Q: What does r2SCAN with spin-orbit coupling give for KGeI3 (Cc)?
A: The band gap with spin-orbit coupling in r2SCAN is 2.07 eV.

Task: estimate the r2SCAN meta-GGA result for Ba2Mg2WSb2O12 (C2/m).
Answer: density 5.37 g/cm³, energy above competing phases 67 meV/atom and cohesive energy 5.33 eV/atom

Task: estimate the r2SCAN, from the optical spectrum result for MgPdAl (No. 62).
Answer: plasma energy of the free electrons 5.81 eV

Q: What does anisotropic Eliashberg theory in PBEsol give for CaSb2 (No. 11)?
A: The superconducting temperature by anisotropic Eliashberg theory is 1.8 K.
In the lab, it shows a superconducting temperature of 1.52 K (by heat capacity, on a single crystal).

Q: What does r2SCAN meta-GGA give for CaZn3Ga2 (No. 65)?
A: The formation energy is -0.3 eV/atom.

Q: What does HSE06 hybrid DFT give for Na2ZnSe2 (No. 72)?
A: The calculated least direct gap is 2.94 eV.
As measured, it has a band gap of 2.9 eV (powder, diffuse reflectance).

Q: What does a calculation of effective masses (r2SCAN on HSE06's structure, without spin-orbit coupling) give for YHfTaO6 (No. 15) (remark: or more)?
A: The hole mass in the heaviest direction is 50 mₑ.

Task: estimate the AMSET (r2SCAN's bands fitted to HSE06's, with spin-orbit coupling) result for CuBe2BS4 (No. 31) (temperature: 300, bands: hse06, carriers: holes, doping: 19).
Answer: rate at which polar phonons scatter holes in the pure crystal at 300 K 10.3 per ps and Seebeck coefficient with 10¹⁹ holes per cm³ at 300 K by AMSET 358 μV/K

Task: estimate the r2SCAN, of the electrons alone, at long wavelengths result for ScTiTaO6 (No. 12).
Answer: refractive index 2.325 and birefringence 0.162

Task: estimate the r2SCAN+rVV10 result for BaSb2S4 (C2/m).
Answer: formation energy -1.0 eV/atom

Q: What does r2SCAN meta-GGA give for LiAlSe2 (No. 33)?
A: The formation energy is -1.3 eV/atom.

Task: estimate the r2SCAN meta-GGA result for BaZn7S8 (No. 115).
Answer: magnetic moment 0.0 μB/atom

Q: What does r2SCAN+rVV10 give for Cs3Bi (Fm-3m)?
A: The formation energy is -0.5 eV/atom.

Q: What does an independent-particle absorption spectrum (r2SCAN+rVV10, shifted to HSE06's gap) give for RuAsSe (P21/c)?
A: The limiting solar efficiency of a film 100 nm thick is 18.5 %, the birefringence at 589 nm is 0.691, the refractive index at 589 nm is 4.74 and the calculated height of the onset of absorption above the band gap is 0.43 eV.

Q: What does r2SCAN+rVV10 give for MgZnAsF (Cmcm)?
A: The formation energy is -1.6 eV/atom.

Task: estimate the a calculation of effective masses (r2SCAN on HSE06+D3's structure, without spin-orbit coupling) result for ZrS2 (No. 164).
Answer: mean hole mass 0.65 mₑ, density-of-states mass of the electrons 1.88 mₑ, electron mass in the lightest direction 0.52 mₑ, electron mass in the heaviest direction 1.64 mₑ, electrons' distance to the next band at their edge 2.59 eV and density-of-states mass of the holes 1.51 mₑ